Calculated properties

DFT (r2SCAN) run on half-Heusler SnPtZr(110) (remark: on (110), with the saddle 0.55 eV below the gas) finished: ΔE‡_diss from H2(g) (r²SCAN) = 0 eV
r2SCAN+D4 run on HfCl2(0001) in P63/mmc finished: ionization potential = 3.84 eV
RPBE run on Al16Zn8MnW6V(001) in P2/m finished: RPBE-calculated hydrogen adsorption energy ΔE_H* = -0.50 eV
HSEsol run on V2O5 in P4/n finished: enthalpy of formation = -2.39 eV/atom [observed: V2O5 (Pmmn): formation enthalpy -1550 kJ/mol, or -2.295 eV/atom (298 K, Kubaschewski thermochemical tables)]
DFT (r2SCAN) run on tetragonal GeO2 finished: εs = 13.0 [observed: static permittivity 14.5 (single crystal, in the basal plane, infrared reflectance)]
DFT (PBEsol) run on Zn3ReHf4(010) in Pmmm finished: γ_surf = 1.96 J/m^2
DFT (r2SCAN) run on PbSr6GeO2 in Cmcm finished: atomic volume = 26.6 Å³/atom
DFT (r2SCAN) run on ZrCuCsTe3 in Cmcm finished: enthalpy of formation = -0.98 eV/atom
DFT (r2SCAN) run on CoGeTe in Pbca finished: shear modulus = 87 GPa, Young's modulus = 207 GPa
r2SCAN+rVV10 run on In22MnSiAs8Se24 in Cm finished: shear modulus = 17 GPa, Young's modulus = 43 GPa
DFT (r2SCAN) run on Pd4Na in I4/m finished: K0 = 122 GPa
hybrid DFT (HSE06) run on Ba3NdInO6 in R-3c finished: atomic volume = 17.5 Å³/atom
DFT (r2SCAN) run on Zr16N17(0001) in R-3m finished: r2SCAN molecular adsorption energy of H2O = -0.34 eV
r2SCAN+rVV10 run on Sn5Pt2Ir3Ti5Li3(100) in I-4m2 finished: γ_surf = 2.01 J/m^2
hybrid DFT (HSE06) run on InHoO3 in Pnma (remark: 4f levels left out) finished: theoretical band gap = 4.23 eV
DFT (r2SCAN) run on Ni20Mg3B6(110) in Fm-3m, no spin finished: γ_surf = 2.39 J/m^2
DFT (r2SCAN) run on ordered IrGa0.5Al0.5 in P4/mmm finished: enthalpy of formation = -0.72 eV/atom
r2SCAN+D4 run on TaTeSe in Cm finished: K0 = 38 GPa
DFT (r2SCAN) run on Nb13Ag2S24 in P3m1 finished: maximum local magnetic moment = 0.88 μ_B, magnetisation μ0M = 0.00 T, absolute DOS spin polarization at EF = 0.00 %, FM stabilisation energy against the most favourable competing order = -63 meV per magnetic atom
r2SCAN+rVV10 run on V5Te6 in C2/m (remark: the magnetic order is undecided) finished: maximum local magnetic moment = 2.49 μ_B, magnetisation μ0M = 0.00 T
hybrid DFT (HSE06) run on ScYSrO4 in Pnma finished: theoretical minimum direct band gap = 5.16 eV, theoretical SOC-corrected band gap = 5.16 eV
r2SCAN+rVV10 run on HgBe3Te4 in P-43m, (100) surface finished: γ_surf = 0.61 J/m^2
GW (G0W0@r2SCAN) run on In3Bi2OF13 in P-1, start: r²SCAN finished: theoretical band gap = 4.33 eV
DFT (r2SCAN) run on Zn2AlSbSe2 in Imm2 finished: donor level depth EC − ED (hydrogenic model) = 15.9 meV, donor Bohr radius = 42.2 angstrom, total (electronic + ionic) dielectric constant ε0 for screening of a point charge = 10.7
r2SCAN+rVV10 run on LiZn2InSeS3 in P2/m finished: magnetization M = 0.00 μ_B/atom
DFT (r2SCAN) run on W3Si4 in I4/mmm, (110) surface finished: E_vac − EF = 4.42 eV
DFT (r2SCAN) run on GaHf4C3 in R-3m finished: enthalpy of formation = -0.98 eV/atom
DFT (r2SCAN) run on dhcp La in P63/mmc, (10-12) surface finished: γ_surf = 0.76 J/m^2
DFT (r2SCAN) run on KMg6AlGe3O13(OH)F in P1 finished: atomic volume = 11.8 Å³/atom
hybrid DFT (HSE06) run on Ra3TeO6 in P-1 finished: enthalpy of formation = -2.17 eV/atom
DFT (r2SCAN) run on ordered In1.5Ga13.5RhO24(110) in P1 finished: γ_surf = 0.71 J/m^2
DFT (r2SCAN) run on BeK2H4(001) in Pnma finished: γ_surf = 0.26 J/m^2